Calculated properties

* Fe<sub>6</sub>AlSi in R-3m: DFT (r2SCAN) heat of formation -0.18 eV per atom
* AlB2-type MgB2 in P6/mmm: DFT-PBEsol heat of formation -0.14 eV per atom; vs observed: formation enthalpy = -55.66 kJ/mol, or -0.1923 eV/atom (calorimetry)
* TiRu<sub>6</sub>Al in Pmm2: PET-OMat-S (machine-learned potential) heat of formation -0.16 eV per atom
* B<sub>13</sub>N<sub>2</sub> in R-3m: MACE-MPA-0 (machine-learned potential) heat of formation -0.26 eV per atom